Calculations on CdMnO3 (I4/mcm) with MACE-MPA-0 (machine-learned potential) (remark: not the ground state) yield a volume per atom of 10.9 Å³ per atom.
With PET-MAD-S 1.6+D3(BJ) (machine-learned potential), we obtain for C6H4F4Br2As2 (P-1, No. 2) a formation enthalpy of -0.39 eV per atom.
With mTASK, we obtain for Zr2Ag (Cmmm, No. 65) (cell parameters taken from Ti2Ag) a density of states within about 0.2 eV of the Fermi energy of 1.162 states/eV per atom.
Calculations on ordered Cd0.8Zn0.2S0.2Te0.2Se0.6 (C2, No. 5) (+1.6% [010] uniaxial strain) with PBEsol yield an E_strain of 0.618 meV atom⁻¹ and a uniaxial tensile stress (negative in compression) of 0.488 GPa.
With r2SCAN+D3(BJ), we obtain for orthorhombic CuGeO3 (Pmma) a calculated band gap Eg of 0.94 eV. When CuGeO3 (Pmma) is measured, the optical gap is 3.5 eV (roughly, at an unstated temperature, from the absorption edge).
With TM, we obtain for TiNi5Cu10 (Cmmm, No. 65) (remark: doubtful: it includes the strain energy of another functional's geometry) a formation enthalpy of 0.00 eV per atom.
With PBEsol, we obtain for CuYS2 (P-4m2, No. 115) a n(193 nm) of 2.007, an absorption index k at 193 nm of 1.729 and a zero-frequency electronic refractive index (directional average) of 2.766.
Calculations on Sc4RhCu3 (P4/mmm, No. 123) with PBEsol yield a volume per atom of 16.5 Å³ per atom.
With r2SCAN, we obtain for Ag3SbO4 (C2/c, No. 15) a volume per atom of 15.8 Å³ per atom.
With HSE06, we obtain for NiPt2Cu3 (Pmmm, No. 47) a calculated band gap Eg of 0.00 eV.
With r2SCAN, we obtain for Ag2BiGaS4 (I-42m, No. 121) (cell parameters taken from Ag2InGaS4) a ⟨dNN⟩ of 2.365 Å and a mean distance d_avg of the 4 nearest atoms from the Bi site of 2.662 Å.
With GW (G0W0 from HSE06), we obtain for ordered In0.625Al0.125Ga0.25P0.125As0.875 (Pm, No. 6) a calculated minimum direct band gap of 0.874 eV.
Calculations on C8H16N2O8S2 (P-1) (at 3 GPa) with r2SCAN+D3(BJ) yield a volume per atom of 8.0 Å³ per atom. In experiments on C8H16N2O8S2 (P-1) at ambient pressure, the volume is 9.32 Å³/atom (295 K, diffraction).
With HSE06, we obtain for Ti6Sc2N (P-3m1, No. 164) a lowest optical phonon frequency at Γ (imaginary shown as negative) of 129.4 1/cm.
Calculations on Sc4AsSe3 (Cmmm, No. 65) (+1.5% [010] uniaxial strain) with r2SCAN yield a length of lattice vector a of 7.751 Å, a unit cell dimension b of 11.13 Å, a length of lattice vector c of 3.855 Å, a calculated density of 4.911 g/cc, a ⟨dNN⟩ of 2.704 Å and a min. Se–1NN distance of 2.735 Å.
Calculations on C20H16Br2 (P-1) (+1.6% biaxial strain in the (001) plane) with r2SCAN+D3(BJ) yield an E_strain of 0.288 meV atom⁻¹ and an average in-plane stress (σxx + σyy)/2 (tensile > 0) of 0.303 GPa.